DFT results

| Formula | Space group | Functional | Result | measured |
|---|---|---|---|---|
| Fe2MnSiN4 | Pmn21, #31 | r2SCAN | calculated minimum direct energy gap 1.04 eV | - |
| NiScSi2 | Cmcm, #63 | r2SCAN | enthalpy of formation -0.67 eV per atom | - |
| calcium carbonate-IIIb | P-1, #2 | r2SCAN | bulk modulus K 67 GPa | CaCO3 (calcite, R-3c): bulk modulus 71 GPa |
| V2Ca3Na2F12 | C2/m, #12 | r2SCAN+U | maximum local magnetic moment 2.21 μ_B; magnetisation μ0M 0.00 T; lowest energy among non-FM spin configurations, referenced to FM -73.5 meV per magnetic atom | - |
| Ba2Sr2As2Te | P63/mmc | r2SCAN+rVV10 | net magnetization 0.00 μ_B/atom | - |
| MnLi2O2F | C2/m, #12 | r2SCAN+U | bulk modulus K 99 GPa | - |
| AlMg2BiO6 | R3, #146 | r2SCAN | calculated minimum direct energy gap 1.89 eV | - |
| RePSe | P21/c, #14 | r2SCAN | bulk modulus K 164 GPa | - |
| Hf2LuCsO6 | Cmcm, #63 | HSE06 | calculated minimum direct energy gap 6.23 eV | - |
| RbTl4F5 | R3 | PBE0 | average volume per atom 30.1 Å^3/atom | - |
| CuYS2 | Pnma, #62 | r2SCAN | average volume per atom 20.7 Å^3/atom | volume 21.06 Å³/atom (diffraction) |
| sodium hexafluorophosphate (NaPF6) | R-3, #148 | r2SCAN | mass density 2.77 g/cm³; cohesive energy 4.18 eV per atom | NaPF6 (cubic, Fm-3m): density 2.505 g/cm³ |